First-principles data

Within PBEsol, tetragonal Ag-Ru compound AgRu (P4/mmm, #123) (remark: doubtful) is found to have a largest spin moment on one atom of 0.178 μB.

Within HSE06, trigonal manganese nickel chloride (MnNiCl6) (P-31m, #162) is found to have a largest spin moment on one atom of 3.264 μB.

KMnF3 (I4/mcm) (+3% uniaxial strain along [001]) was studied in HSE06 (remark: not the ground state), where its largest spin moment on one atom equals 4.653 μB. In the lab, unstrained KMnF3 (Pnma) shows an ordered moment of 4.8 μB (for Mn, 10 K, neutron powder diffraction).

GdLuO3 (P63/mmc) (on the lattice of GdScO3) was studied in PBEsol, where its largest spin moment on one atom equals 6.761 μB.

Within HSE06, trigonal LaMnSbO6 (P312, #149) is found to have a largest spin moment on one atom of 2.766 μB.

rhombohedral manganese aluminum titanium oxide (MnAl2TiO6) (R3, #146) ((0001) biaxial strain, ε = +1%) was studied in HLE17 (remark: not the ground state), where its largest spin moment on one atom equals 4.599 μB.

Within mBEEF, tetragonal BaEuCu2Se2F2 (P4mm, #99) is found to have a largest spin moment on one atom of 6.745 μB.

LiLa2FeO6 (R-3) (+0.75% uniaxial strain along [0001]) was studied in r2SCAN (remark: not the ground state), where its largest spin moment on one atom equals 2.464 μB, its energy relative to the unstrained cell equals 0.425 meV/atom and its uniaxial stress, positive in tension equals 1.626 GPa.

Within HSE06, Na2MnTeO6 (R3) (spins alternating (0001) planes) is found to have a largest spin moment on one atom of 2.960 μB.

C4H12Br4FeAs (F-43m) (+3% shear strain between [001] and [110]) was studied in LDA, where its largest spin moment on one atom equals 3.771 μB.

Within LDA+U, cubic perovskite thallium manganese fluoride is found to have a largest spin moment on one atom of 4.513 μB. As measured, it has an ordered moment of 4.9 μB (cubic perovskite, for Mn, 4.2 K, neutron diffraction).

rhombohedral sodium terbium oxide (NaTbO2) (R-3m, #166) was studied in PBEsol+SOC, where its largest spin moment on one atom equals 5.737 μB and its largest orbital moment on one atom, in size equals 1.205 μB.

Within HSE06, rhombohedral manganese indium tin oxide (MnIn2SnO6) (R3, #146) ((10-10) biaxial strain, ε = +3%) is found to have a largest spin moment on one atom of 4.590 μB.

Within PBEsol+SOC, triclinic C14H16Cu2N8S4 (P-1, #2) (pressurized to 0.5 GPa) is found to have a largest spin moment on one atom of 0.419 μB and a largest orbital moment on one atom, in size of 0.021 μB.

Within PBE, trigonal Co-Zn-Sn compound Co3Zn2Sn (P-3m1, #164) is found to have a largest spin moment on one atom of 0.000 μB.

rhombohedral barium osmium fluoride (BaOsF6) (R-3m, #166) was studied in r²SCANh, where its largest spin moment on one atom equals 1.231 μB.

Within HSE12, trigonal K2BaMnV2O8 (P-3m1, #164) ((11-20) biaxial strain, ε = +2%) is found to have a largest spin moment on one atom of 4.584 μB.

monoclinic CuGeF4 (C2/c, #15) was studied in r2SCAN, where its largest spin moment on one atom equals 0.752 μB.

trirutile Cr2TeO6 (FM ordering) was studied in MS2, where its largest spin moment on one atom equals 2.809 μB. As measured, Cr2TeO6 (P42/mnm) has an ordered moment of 2.45 μB (for Cr, 4.2 K).

tetragonal dysprosium copper nickel germanide (DyCuNiGe2) (I-4m2, #119) was studied in PBEsol+SOC, where its largest spin moment on one atom equals 4.559 μB and its largest orbital moment on one atom, in size equals 3.017 μB.

Within MN15, beta-manganese pyrovanadate (C2/m, #12) is found to have a largest spin moment on one atom of 4.564 μB. Experiment gives Mn2V2O7 (alpha, triclinic, P-1) an ordered moment of 5.19 μB (single crystal, for Mn, 4 K, single-crystal neutron diffraction refinement).

Within HISS, rhombohedral MnAl2GeO6 (R3, #146) (in the unit cell of MnAl2SnO6) is found to have a largest spin moment on one atom of 4.394 μB.

trigonal vanadium molybdenum tantalum selenide (VMo2TaSe8) (P3m1, #156) (uniaxial strain ε = -0.75% along [11-20]) was studied in HSE06, where its largest spin moment on one atom equals 1.295 μB.

Within r2SCAN, gamma-manganese sulfide (pressurized to 1.5 GPa) (remark: not the ground state) is found to have a largest spin moment on one atom of 4.369 μB. In the lab, MnS (wurtzite, P63mc) at ambient pressure shows an ordered moment of 5 μB (for Mn).

Within PBE+U, orthorhombic LiNiNO4 (Pnma, #62) is found to have a largest spin moment on one atom of 1.780 μB.

monoclinic zirconium titanium molybdenum oxide (ZrTiMoO6) (Cm, #8) (in the unit cell of HfZrMoO6) was studied in rMS-RPBEl, where its largest spin moment on one atom equals 1.646 μB.

Within HSE06, monoclinic Ti2Si2O7 (C2/m, #12) (+2.25% [010] uniaxial strain, lateral dimensions fixed) (remark: doubtful: the run may have ended in a false, metastable or unconverged electronic or spin state) is found to have a largest spin moment on one atom of 0.878 μB.

Within HSE06, tetragonal barium ruthenium niobium oxide (Ba2RuNbO6) (P4/mmm, #123) (P4/mmm-type order, 33% pairs of dissimilar atoms) is found to have a largest spin moment on one atom of 0.838 μB.

tetragonal manganese nickel zinc carbide (Mn2NiZnC) (P4/mmm, #123) (uud state) was studied in BEEF-vdW, where its largest spin moment on one atom equals 2.264 μB and its energy relative to the parallel start equals 20.04 meV per Mn atom.

trigonal cesium hexafluoromanganate(IV) (P-3m1, #164) ((0001) biaxial strain, ε_∥ = +2%, ε_⊥ = 0) was studied in B1WC, where its largest spin moment on one atom equals 2.819 μB.

Within PBEsol+SOC, LiGaMn2O6 (R3) (spins ferromagnetic) is found to have a largest spin moment on one atom of 2.753 μB and a largest orbital moment on one atom, in size of 0.019 μB.

tetragonal NdCu2BiO2Se2 (P4mm, #99) was studied in HSE06, where its largest spin moment on one atom equals 2.885 μB.